Computed values

When SiGe (Pmna) (+1.5% shear strain between [100] and [010]) is calculated with GFN1-xTB (tight binding), the strain energy is 0.498 meV/atom and the shearing stress is 0.458 GPa.
When ordered WSe₁.₅S₀.₅ (Cm, #8) is calculated with PBE+D3(BJ), the hole effective mass (harmonic mean over directions) is 0.781 mₑ.
We ran DFT-r2SCAN on ordered K₀.₄Na₀.₆Br (I4/mmm, #139) (lattice parameters set to K₂Na₃Cl₅ values) and found that its calculated minimum direct band gap is 5.312 eV.
When Co1 Ni2 Ru1 Si8 (R3m, #160) (at 6 GPa) is calculated with DFT-PBEsol, the electronic density of states near the Fermi level (within about 0.4 eV) is 0.258 states/eV per atom.
In the lab, Mn (I-43m) shows a volume of 12.21 Å³/atom (298 K, diffraction). When manganese (Fm-3m, #225) is calculated with DFT (LDA), the V/N is 10 Å³/atom.
When B5 Ga1 N5 P1 (P3m1, #156) is calculated with rVV10, the electronic density of states near the Fermi level (within about 0.4 eV) is 0.142 states/eV per atom.
Experiment gives K (Im-3m) a C44 of 1.9 GPa and a Poisson's ratio of 0.35 (bcc). When K (Im-3m) is calculated with DFT-PBEsol, the elastic constant C44 is 2.83 GPa and the νH is 0.343.
When ordered Ge₀.₅Si₀.₅O₂ (Cmmm, #65) (uniaxially strained by +3% along [010], zero transverse strain) is calculated with DFT-PBE, the nearest-neighbor distance averaged over all atoms is 1.831 Å, the minimum distance from Si to its nearest neighbors is 1.821 Å and the longest Si–X distance (X = first-shell neighbor) is 1.829 Å.